{"formula": "CeAsH", "sg": "P63/mmc", "xc": "r2SCAN+rVV10", "magnetic moment per atom [Bohr magnetons per atom]": 0.00}
{"formula": "Pr6O6S5", "sg": "Amm2", "xc": "HSE06", "remark": "4f levels left out", "computed direct gap Eg^dir [eV]": 2.82}
{"formula": "cubic BaZrO3", "xc": "r2SCAN", "computed band gap Eg [eV]": 3.72, "experiment": "band gap = 5.0 eV (perovskite, powder, optical spectroscopy)"}
{"formula": "Na4BaO3", "sg": "C2/m", "xc": "r2SCAN", "V/N [A^3/atom]": 16.2}
{"formula": "Co3Se8", "sg": "R-3", "xc": "r2SCAN", "computed band gap Eg [eV]": 0.00}
{"formula": "SrPdP", "sg": "P21/c", "xc": "r2SCAN", "formation energy per atom [eV per atom]": -1.04}
{"formula": "AuS", "sg": "C2/m", "xc": "r2SCAN+rVV10", "magnetic moment per atom [Bohr magnetons per atom]": 0.00}
{"formula": "Si: silicon with 1 As and 2 Ga added, and 1 Si removed, structure aebfbc", "xc": "r2SCAN", "energy relative to the starting structure [eV]": -0.34}
{"formula": "F–Si–CH2–Si(O)–NH2 dimer under −1% strain", "xc": "VASP (PBE, half hole)", "nitrogen 1s binding-energy shift ΔEB [eV]": 0.17, "Si 2p CLS (right atom) [eV]": 1.31}
{"formula": "Pt3Al", "sg": "Fm-3m", "xc": "r2SCAN", "magnetic moment per atom [Bohr magnetons per atom]": 0.00}
{"formula": "Mg2Au", "sg": "Pnma", "case": "(010) facet", "xc": "r2SCAN", "surface energy σ [J m-2]": 1.01}
{"formula": "KLaBe4N4", "sg": "P4/nbm", "xc": "r2SCAN+rVV10", "formation energy per atom [eV per atom]": -1.21}
{"formula": "Au3P2", "sg": "R-3m", "case": "compare: mixture", "xc": "PBEsol", "PBEsol band gap [eV]": 0.00}
{"formula": "InSbO4", "sg": "P2/c", "xc": "r2SCAN", "formation energy per atom [eV per atom]": -1.71}
{"formula": "Mg2AlO2(PO4)", "sg": "C2/m", "xc": "GW (G₀W₀@r2SCAN)", "computed band gap Eg [eV]": 7.95}
{"formula": "ZnRhF5", "sg": "C2/c", "xc": "r2SCAN", "formation energy per atom [eV per atom]": -2.07}
{"formula": "Y8Sb7", "sg": "Fm-3m", "xc": "r2SCAN", "V/N [A^3/atom]": 31.2}
{"formula": "Pr2ThPt2", "sg": "R-3", "xc": "r2SCAN", "ρ_calc [g/cm3]": 11.15, "formation energy with respect to competing phases [meV atom⁻¹]": 42, "density of states at the Fermi energy [per eV per atom]": 0.89}
{"formula": "ThNF", "sg": "R-3m", "xc": "r2SCAN+rVV10", "V/N [A^3/atom]": 16.2}
{"formula": "LiAl3B2O8", "sg": "Pmc21", "xc": "r2SCAN", "ε∞ (r2SCAN)": 2.89}
{"formula": "CoBe2", "sg": "I4/mmm", "xc": "PBE", "magnetic moment per atom [Bohr magnetons per atom]": 0.00}
{"formula": "NV⁻ center in 3C-SiC with one side and one back C atom under (+2, +2, 0)% strain", "xc": "Our DFT code (PBE, 216 sites)", "fine-structure parameter D [MHz]": 747.8, "zero-field splitting parameter E [MHz]": 277, "isotropic ¹³C hyperfine coupling constant A_iso at C1 [MHz]": 62.4}
{"formula": "Ac2Th5Si12", "sg": "P6/mmm", "xc": "r2SCAN+rVV10", "ρ_calc [g/cm3]": 7.58, "cohesive energy of the solid [eV per atom]": 5.71, "density of states at the Fermi energy [per eV per atom]": 0.63}
{"formula": "BaLu11Ir12", "sg": "P4/mmm", "case": "(001) facet, alternative termination", "xc": "r2SCAN", "surface energy σ [J m-2]": 1.49}